First-principles data

Within DFT (r2SCAN), Li2O4TlY [I-4m2] (remark: without LO-TO splitting) is found to have a highest-frequency Γ mode without LO–TO splitting of 477 cm^-1.

Within r2SCAN+rVV10, ZnIn2S4 [P21/m] is found to have a maximum eigenvalue of the hole effective-mass tensor of 6.79 mₑ, a splitting between the top two valence bands at the VBM of 0.23 eV, a smallest vertical gap to the next band up among states near the conduction band edge of 0.44 eV, a closest approach in energy of the top valence band to the next lower band around the VBM of 0.13 eV and an average in-plane hole effective mass of 4.40 mₑ.

Within r2SCAN+rVV10, IRu2Y2 [P63/mmc] is found to have a calculated density of 6.54 g/cm^3, a ΔE vs. competing phases of 64 meV per atom, an E_coh of 5.34 eV per atom and a density of states at the Fermi level of 0.36 per eV per atom.

Within r2SCAN+rVV10, L21 AlHfPd2 is found to have a calculated bandgap of 0.0 eV. In experiments on it, the band gap is 0 eV (L2_1, a metal, no gap).

GeLiTl [F-43m] was studied in DFT (r2SCAN), where its magnetic moment per atom equals 0.0 Bohr magnetons per atom.

Bi2O4Pb2S [C2/m] (element: Bi) was studied in DFT-PBE, where its main component V_zz of the bismuth EFG tensor equals -23.05 10²¹ V/m², its asymmetry parameter of the electric field gradient at the bismuth site equals 0.18, its quadrupolar coupling constant C_Q of ²⁰⁹Bi equals 235.22 MHz and its highest Bi-209 NQR transition frequency equals 39.1 MHz.

Within DFT-PBEsol, H5Y4 [P-42m] is found to have a thermal pressure coefficient at 300 K (PBEsol) of 1.33 MPa/K and an absolute value of the mean linear thermal expansion coefficient at 300 K (PBEsol) of 6.9 ppm/°C.

F2H3NSn [Cm] was studied in HSE06+D3, where its calculated bandgap equals 4.0 eV.

Within r2SCAN+rVV10 with independent particles and HSE06's gap, where absorption reaches 1 per μm, Na4Se4Ti [Pnma] is found to have an absorption onset (α = 1 μm⁻¹) of 3.20 eV.

Within DFT (r2SCAN), OTi [Pm-3m] is found to have a mean atomic volume of 11 Å3/atom. Experiment gives OTi (Fm-3m) a volume of 9.11 Å³/atom (diffraction).

Within optB86b-vdW, InS2Y [R-3m] is found to have a calculated density of 4.41 g/cm^3 and a ΔE vs. competing phases of 27 meV per atom.

Within DFT (r2SCAN), BF4Li [P3121] is found to have a mean atomic volume of 12 Å3/atom. In experiments on BF4Li (P3121), the volume is 12.67 Å³/atom (200 K, diffraction).